First-principles data

| Crystal | Space group | Case | Functional | Remark | Result | experiment |
|---|---|---|---|---|---|---|
| Hf1 Se2 Te2 Zr1 | Pm | - | PBE+D3(BJ) | - | mean interlayer spacing ⟨d⟩ 6.351 Å | - |
| zinc metasilicate(100) surface | C2/m | 17.8-Å-thick slab | DFT-LDA | - | ionization potential (IP) 6.75 eV | - |
| CrFe2 intermetallic | - | thin (10-10)-oriented layer, ~10 Å thick ({211} of the parent cubic lattice), outermost Fe replaced by Ni | DFT (PBEsol) | - | WF 5.05 eV | - |
| Zr2CSn MAX phase | P63/mmc | (11-20) surface, 5.1 Å film | DFT (PBE) | - | D(E) averaged from about 0.2 eV below to about 0.2 eV above E_F 0.631 states/eV per atom | - |
| Lu2S3 | R-3c | - | PET-OMat-S (machine-learned potential) | - | formation energy from the elements -2.06 eV per atom | - |
| Ge2 Si3(110) surface | C2/m | H-terminated 7.7 Å slab | DFT (PBEsol) | - | distance between the slab's top and bottom atomic planes, not counting H 7.373 Å; minimum interatomic distance excluding H atoms 2.345 Å | - |
| C2 Hf3 N3 Nb2 | Imm2 | - | r2SCAN meta-GGA | - | formation energy from the elements -1.41 eV per atom | - |
| Cs2 Hg2 S5 Se1 Y2 | Amm2 | - | r2SCAN meta-GGA | - | mean atomic volume 29.7 Å^3/atom | - |
| WC-type tantalum carbide(11-20) surface | - | 7.6-Å-thick slab | DFT (PBEsol) | - | surface energy γ 2.84 J m-2 | TaC (phase not stated): mean surface energy = 1.29 J/m² (1373 K) |
| PdZnAl intermetallic | F-43m | (110) face, 8.3-Å-thick slab | DFT (PBE) | - | WF 4.07 eV | - |
| GaAlP2 (gallium aluminum phosphide) | I-42d | Si dopant on an Al site (SiAl), substitution level 1/8 | PET-OMat-S (machine-learned potential) | - | substitution energy 1.12 eV | - |
| RuFe2Ni intermetallic | P4/mmm | (110) face, 8.4-Å-thick slab | DFT (PBE) | - | mean nearest-neighbor separation 2.461 Å; geometric slab thickness excluding atomic radii 6.612 Å; minimum interatomic distance 2.425 Å | - |
| C2 Nb4 P1 S1 | P-6m2 | O dopant on a C site (OC), +2.4% (0001) epitaxial strain, dopant fraction 1/8 | RPBE | doubtful: it includes the strain energy of another functional's geometry | substitution energy -0.79 eV | - |
| Ge1 Se6 Sn2 | C2/m | neutral antisite Ge on the Sn sublattice (GeSn), relative to the pure elements, supercell of 27 atoms | PET-OMAD-S+D3(BJ) (machine-learned potential) | - | defect formation enthalpy ΔH_f 0.64 eV | - |
| 1T-titanium disulfide | - | neutral Ti vacancy (VTi), (0001)-oriented, in-plane biaxial strain of +1.5%, supercell size 27 atoms | PBE+D3(BJ) | - | D(E) averaged from about 0.4 eV below to about 0.4 eV above E_F 0.399 states/eV per atom | - |
| Ni3Cu2Al5 intermetallic | P4/mmm | - | PET-OMat-S (machine-learned potential) | - | elastic modulus C44 104.1 GPa; polycrystalline Poisson's ratio ν (Hill average) 0.313; polycrystalline longitudinal sound velocity 6.147 km/s; polycrystalline transverse sound velocity 3.206 km/s; Debye characteristic temperature from elastic data 460.6 K | - |
| As2 Ga6 In6 P9 Sb1 | Pm | - | DFT-LDA | - | average electron effective mass 0.05 m_0 | - |
| germanium disulfide-II(110) surface | - | 11.8-Å-thick slab | DFT (PBEsol) | - | calculated direct gap E_g,dir 2.026 eV | - |
| Pb2STe | R-3m | (11-20) surface, 8.7 Å film | WC | - | ionization potential (IP) 4.63 eV | - |
| trirutile cobalt tantalate(001) surface | - | 4.5-Å-thick slab | HSE06 hybrid DFT | - | ionization potential (IP) 8.80 eV | - |
| MgAg3 | I4/mmm | (100) surface, 8.1 Å film | DFT (PBEsol) | - | WF 4.12 eV | - |
| Pb2HfRuO6 (lead hafnium ruthenium oxide) | P4/mmm | - | DFT-LDA | - | net magnetic moment μ 0.03 μB/atom | - |
| Fe2SSe | P21/m | - | PET-OMat-S (machine-learned potential) | doubtful: it includes the strain energy of another functional's geometry | formation energy from the elements -0.40 eV per atom | - |
| zirconium tetrachloride | P2/c | - | HSE03 | - | calculated band gap 4.59 eV | - |
| Mo1 S1 Se1 | Cm | isolated sheet, 1 monolayer | DFT-LDA | - | calculated band gap 1.52 eV | Mo1 S1 Se1 (P3m1): optical gap = 1.78 eV (film, 1 layer, 0 K, photoluminescence of the neutral exciton) |
| O3-NaCoO2 | R-3m | - | DFT (PBEsol) | - | a-axis length 2.890 Å; unit-cell edge length c 15.37 Å; density ρ 5.107 g cm⁻³; mean nearest-neighbor separation 2.022 Å; minimum interatomic distance 1.925 Å | a = 2.889, c = 15.609 Å (O3 three-layer trigonal, single crystal, hexagonal setting, single-crystal diffraction) |
| TiW intermetallic | Cmmm | neutral W vacancy (VW), 32-atom supercell | DFT (PBE) | - | mean radial displacement of the defect's first coordination shell (positive outward) -0.101 Å; largest atomic shift in the host crystal 0.196 Å | - |
| MgSn2O5 (magnesium tin oxide) | Cmcm | - | DFT (PBEsol) | - | formation energy from the elements -1.98 eV per atom | - |
| As1 Nb1 P1 Ta1(010) surface | Imm2 | 5.2-Å-thick slab | PW91 | - | WF 4.50 eV | - |
| SrCaTi2O6 (strontium calcium titanium oxide) | I-42m | (100) face, 10.8-Å-thick slab | DFT (PBE) | - | calculated band gap 2.65 eV | - |
| Ga3PAs2 | Imm2 | (100) surface, 7.9 Å film | DFT (PBEsol) | - | surface energy γ 0.74 J m-2 | - |
| LaTaO4 | Cmc21 | (010) surface, 15.0 Å film | DFT (PBE) | - | ionization potential (IP) 6.15 eV | - |